formula & space group & method & ΔEf [eV per atom] & experiment \\
\hline
Ca2NiSi2 & C2/m & DFT (r2SCAN) & -0.55 & - \\
LaTa3O9 & P-3m1 & DFT (r2SCAN) & -3.26 & - \\
LiMnAlAs2 & P-4m2 & DFT (r2SCAN) & -0.60 & - \\
orthorhombic Sr2Si & - & LAK & -0.37 & formation enthalpy = -119.1 kJ/mol (powder, 298 K, Knudsen effusion mass spectrometry and weight loss) \\
Be4In5Ir3S16 & P-1 & hybrid DFT (HSE06) & -0.79 & - \\
K2PtBi & Cmcm & DFT (r2SCAN) & -0.37 & - \\
Tl3VO4 & I-42m & r2SCAN+rVV10 & -1.59 & - \\
HoMo2Ru4Ge2 & P4/mmm & DFT (PBE) & -0.31 & - \\
Ba2TiVO6 & P4/mmm & DFT (r2SCAN) & -3.17 & - \\
BPO4 & P-43n & DFT (r2SCAN) & -2.46 & - \\
LiMnNiSi & F-43m & DFT (PBE) & -0.29 & - \\
LiYPb2 & P4/nmm & DFT (r2SCAN) & -0.44 & - \\
Ba12Cl5F19 & P-62m & DFT (r2SCAN) & -3.95 & - \\
tetragonal BiOBr & P4/nmm & DFT (r2SCAN) & -1.24 & formation enthalpy = -297 kJ/mol \\
rhombohedral AgSbTe2 & - & DFT (r2SCAN) & -0.10 & AgSbTe2 (Fm-3m): formation enthalpy = -44.5 kJ/mol (298 K, EMF) \\
Na2MgF4 & Cmmm & DFT (r2SCAN) & -3.31 & - \\